DFT results

Sn2SSe, freestanding sheet
functional: GGA-PBE
calculated electronic band gap: 1.19 eV

W2Se3S, freestanding sheet, in-plane strain: +1.2%, biaxial
functional: r²SCAN
calculated Eg^dir: 1.558 eV

ZrSe2 (space group Fm-3m, no. 225)
functional: GGA-PBEsol
remark: without LO-TO splitting
highest-frequency Γ mode without LO–TO splitting: 155 cm⁻¹

NaCuS (space group P4/nmm, no. 129), +3% biaxial strain parallel to (001)
functional: HSE
calculated Eg^dir: 1.604 eV

GaAlP2 (space group P3m1, no. 156), +1.6% strain applied along the [0001] axis
functional: revPBE
remark: without LO-TO splitting
highest-frequency Γ mode without LO–TO splitting: 415 cm⁻¹

Bi2O2Se (space group I4/mmm, no. 139)
functional: RPBE
formation enthalpy: -0.83 eV atom⁻¹
observed: formation enthalpy = -437.7 kJ/mol, or -0.9072 eV/atom (298 K, temperature dependence of measured decomposition pressure)

AgBiCrMoO8 (space group I-4, no. 82), -3% biaxial (110) strain at constant perpendicular cell length
functional: CHGNet 0.3.0 (machine-learned potential)
strain energy Es: 11.45 meV/atom
mean in-plane stress σ∥ (positive = tensile): -5.141 GPa

Re2WMoO12 (space group P4mm, no. 99), +1.6% biaxial strain parallel to (001)
functional: GGA-PBEsol
density of states N(E) averaged over approximately EF ± 0.4 eV: 0.160 states/eV per atom
strain energy Es: 11.29 meV/atom
mean in-plane stress σ∥ (positive = tensile): 8.501 GPa

InAlP2 (space group P-4m2, no. 115), -1% strain applied along the [001] axis
functional: GW (G₀W₀@PBEsol)
calculated electronic band gap: 2.21 eV
observed: Al0.5In0.5P (alloy, F-43m): smallest direct gap = 2.61 eV (film, 6e+17 carriers per cm³, p-type cladding layer in laser structure, photoreflectance)

C11b TaNi2
functional: GGA-PBE
volume per atom: 13.3 Å3/atom
observed: volume = 13.11 Å³/atom (diffraction)

wurtzite BeTe (space group P63mc), -3.6% biaxial strain in the (0001) plane, other dimensions held
functional: GGA-PBE
lowest optical phonon frequency at Γ (imaginary shown as negative): 66.66 cm⁻¹
average high-frequency dielectric constant: 7.555
observed: unstrained BeTe (F-43m): electronic permittivity = 6.9

ZrMoS4, freestanding sheet, in-plane strain: +2.4%, biaxial
functional: optB88-vdW
remark: doubtful: the gap is so narrow that the bands may be crossed or inverted
calculated electronic band gap: 0.04 eV

sphalerite ZnSe
functional: PBE+D3(BJ)+SOC
calculated electronic band gap: 1.02 eV
observed: band gap = 2.67 eV (zincblende)

TiNbSe4 (space group Cmmm, no. 65)
functional: MACE-MPA-0 (machine-learned potential)
lowest optical phonon frequency at Γ (imaginary shown as negative): 23.95 cm⁻¹

SiO2 (space group Ama2, no. 40), -2% biaxial strain parallel to (100)
functional: GGA-PBEsol
low-frequency dielectric constant: 3.9
observed: unstrained SiO2 (amorphous, silica glass): static permittivity = 3.8 (298 K)

6H-CdI2 (space group P-3m1), +3% biaxial strain in the (0001) plane
functional: HSE06@PBE
calculated Eg^dir: 3.026 eV
observed: CdI2 (P63mc): smallest direct gap = 3.8 eV (at an unstated temperature, by optical reflectivity, on a single crystal)

Pd2V2GeSi3 (space group Pm, no. 6)
functional: PET-OMat-S (machine-learned potential)
lowest optical phonon frequency at Γ (imaginary shown as negative): 120.8 cm⁻¹

NbZrCrN3 (space group I4mm, no. 107)
functional: HSE
largest single-site spin moment (m_max): 2.724 μB

SnS, freestanding sheet, in-plane strain: -1.5%, biaxial
functional: PET-OMat-S (machine-learned potential)
lowest optical phonon frequency at Γ (imaginary shown as negative): 50.32 cm⁻¹

SnSi4Ge5 (space group Cm, no. 8), +1.5% strain applied along the [010] axis
functional: PBE0@PBE
calculated Eg^dir: 1.763 eV

BiI (space group F-43m, no. 216)
functional: AM05
N(EF): 1.345 states/eV per atom
average electron speed at the Fermi level: 3.456 10⁵ m/s

HfSnSi2O8 (space group I-4m2, no. 119), -0.5% biaxial strain parallel to (001)
functional: PBE0@PBE
calculated electronic band gap: 5.59 eV

β-CsPbI3, +1% biaxial strain parallel to (001)
functional: PET-MAD-S 1.6+D3(BJ) (machine-learned potential)
strain energy Es: 0.980 meV/atom
mean in-plane stress σ∥ (positive = tensile): 0.317 GPa

Mo2SSe3 (space group P3m1)
functional: HSE06@PBE
calculated electronic band gap: 1.12 eV